DFT-r2SCAN gives hexagonal MoKrCl3 [P6_3/mmc, no. 194] a maximum local magnetic moment of 1.85 Bohr magnetons, a μ_0M_s of 0.00 T and a ferromagnetic stabilization energy relative to the lowest competing magnetic order of -157 meV per magnetic atom. r²SCAN+U predicts that perovskite CaCrO3 has a theoretical E_g (direct) of 0.71 eV. r²SCAN+U predicts that rhombohedral Ba2NiSbO6 [R-3m, no. 166] has a theoretical energy gap of 1.81 eV. DFT-r2SCAN gives orthorhombic Na6CuPt2O6 [Immm, no. 71] a formation energy per atom of -1.23 eV per atom. DFT-r2SCAN predicts that tetragonal Mn2Pt [I4/mmm, no. 139] has a density of 11.31 g/cm3, an atomisation energy per atom of 4.58 eV per atom and a N(E_F) of 0.624 per eV per atom. r²SCAN+U+rVV10 gives tetragonal cobalt(IV) oxide [P-4m2, no. 115] a maximum local magnetic moment of 2.15 Bohr magnetons, a μ_0M_s of 0.00 T, a magnitude of the spin polarisation P at the Fermi energy of 0.0 % and a ferromagnetic stabilization energy relative to the lowest competing magnetic order of -291 meV per magnetic atom. PBEsol+DMFT at 600 K predicts that MnHfO3 [R-3] (double counting: following, kelvin: 600) has a relative DMFT spectral weight of the magnetic ions at the poorer gap edge (taken as 0 for no gap or a gap set by a wide band) of 2 % and a DMFT lasting moment m averaged over the Mn sites of 4.8 Bohr magnetons. DFT-PBE gives tetragonal CrSeCl [I4_1md, no. 109] a formation energy per atom of -0.81 eV per atom. r²SCAN+U predicts that monoclinic RbGaCrF4 [Cm, no. 8] has a theoretical energy gap of 2.39 eV. DFT-r2SCAN predicts that BaHg2As2 [P-3m1] has a formation energy per atom of -0.56 eV per atom. DFT-PBE predicts that triclinic sodium aluminium hydride [P-1, no. 2] has a formation energy per atom of -0.12 eV per atom. Experiment gives NaAlH4 (I41/a) a formation enthalpy of -115.5 kJ/mol, or -0.1995 eV/atom (298 K). DFT-r2SCAN gives tetragonal LuNiBC [P4/nmm, no. 129] a net magnetization of 0.00 μB/atom. DFT-r2SCAN gives cubic Rb2LiFeF6 [Fm-3m, no. 225] a volume per atom of 13.8 Å³/atom. Experiment gives Rb2LiFeF6 (R-3m) a volume of 14.37 Å³/atom (diffraction). r²SCAN+U gives triclinic Ag4Fe5O10 [P-1, no. 2] a formation energy per atom of -1.15 eV per atom. diffusion Monte Carlo on cohesion (with LDA's fixed nodes, against r²SCAN+rVV10) gives tetragonal RbBrF2 [I4/mcm, no. 140] a diffusion Monte Carlo correction to the cohesive energy of -0.20 eV per atom. r²SCAN+U gives orthorhombic FrMnF6 [Pbca, no. 61] (remark: the magnetic order is undecided) a net magnetization of 0.25 μB/atom. DFT-r2SCAN predicts that monoclinic Ca3EuN2H2 [C2/m, no. 12] (remark: the magnetic order is undecided) has a maximum local magnetic moment of 6.57 Bohr magnetons, a μ_0M_s of 0.63 T, a magnitude of the spin polarisation P at the Fermi energy of 99 % and a ferromagnetic stabilization energy relative to the lowest competing magnetic order of 3 meV per magnetic atom. r²SCAN+rVV10 gives orthorhombic cobalt hydroxyfluoride [Pmn2_1, no. 31] a maximum local magnetic moment of 2.54 Bohr magnetons, a μ_0M_s of 0.00 T and a ferromagnetic stabilization energy relative to the lowest competing magnetic order of -39 meV per magnetic atom. DFT-r2SCAN predicts that hexagonal ThFe3Ni2 [P6/mmm, no. 191] has a density of 9.64 g/cm3, a decomposition energy ΔE_d (compound minus competing phases) of 90 meV atom⁻¹, an atomisation energy per atom of 4.99 eV per atom and a N(E_F) of 0.83 per eV per atom. DFT-HSE06 predicts that hexagonal Hg3AsS4Cl [P6_3mc, no. 186] has a theoretical E_g (direct) of 2.72 eV. DFT-r2SCAN predicts that hexagonal W2MnFe3 [P6_3/mmc, no. 194] has a density of 13.01 g/cm3, a decomposition energy ΔE_d (compound minus competing phases) of 137 meV atom⁻¹, an atomisation energy per atom of 5.39 eV per atom and a N(E_F) of 0.76 per eV per atom. DFT-r2SCAN predicts that hexagonal ZnGeS2 [P6_3mc, no. 186] has a volume per atom of 20.7 Å³/atom. DFT-HSE06 predicts that rhombohedral InAlSe3 [R3m, no. 160] has a theoretical energy gap of 1.80 eV. DFT-r2SCAN gives gamma-trisilicon tetranitride [Fd-3m, no. 227] a high-frequency dielectric constant ε_∞ (r2SCAN) of 4.90. When Si3N4 (phase not stated) is measured, the electronic permittivity is 4.